DFT results

At the MS2 level, cubic barium fluoride in Fm-3m, #225 (+3% uniaxial strain along [110], other dimensions held) shows an effective mass of electrons of 0.50 m0.

According to DFT-PBEsol, marcasite-type RuAs2 in Pnnm (at 2 GPa) has a cell volume per atom of 16.4 A^3/atom. As measured, RuAs2 (Pnnm) at ambient pressure has a volume of 16.61 Å³/atom (diffraction).